Computed values

Crystal, Space group, Case, observed, Functional, Average volume per atom [Å³ per atom]
In2Ga3As4Bi, I-4m2, -, -, r²SCAN, 26.7
strontium pyrotantalate, Cmcm, at a pressure of 10 GPa, Sr2Ta2O7 (Cmc21) at ambient pressure: volume = 13.84 Å³/atom (diffraction), PBEsol, 12.9
rock-salt SrO, Fm-3m, -, volume = 17.18 Å³/atom (diffraction), PET-MAD-S 1.6 (machine-learned potential), 17.2
HgZn4Se2Te3, R3m, -, -, Stillinger-Weber (force field), 26.9